DFT results

LiScO$_{2}$ [I4$_{1}$/amd]; DD-r2SCANH; excess of the least direct gap over the band gap by DD-r2SCANH: 0.02 eV
LiMo2S4F [R3m]; HSE06 hybrid DFT; computed least direct gap: 2.07 eV
BaCuGe$_{2}$O$_{6}$ [P-4]; r2SCAN meta-GGA; net magnetic moment: 0.00 μB per atom
BaSm$_{2}$O$_{4}$ [Pnma]; r2SCAN+rVV10; volume: 16.4 Å³ per atom
YBe$_{2}$F$_{7}$ [Cmmm]; DFT (PBE); net magnetic moment: 0.00 μB per atom
Ba3Sb2B4Se10 [C2]; r2SCAN+rVV10; computed band gap: 0.47 eV
CsAuSe [Cmcm]; DFT (PBE); density: 5.74 g/cm³; energy above competing phases: -21 meV/atom; cohesive energy: 2.92 eV/atom
LiNbMoO$_{6}$ [P-4]; an optimally tuned hybrid (PBE-based, with a spin-orbit correction); computed excess of the least direct gap over the band gap, by the optimally tuned hybrid: 0.15 eV
rock-salt EuS [Fm-3m]; HSE06+D3; volume: 25.1 Å³ per atom [expt.: volume = 26.58 Å³/atom (diffraction)]
MnPdAs [P4/nmm], double counting: fixed, kelvin: 600; PBEsol+DMFT at 600 K with a fixed double counting; magnetic ions' share of the states at the poorer edge of the gap by DMFT, taken as 0 if there is no gap or a wide band sets it: 0.0 %
GdPdP [P63/mmc]; r2SCAN meta-GGA; volume: 19.2 Å³ per atom
LiVO$_{2}$ [P-1]; r2SCAN+U; formation energy: -2.45 eV per atom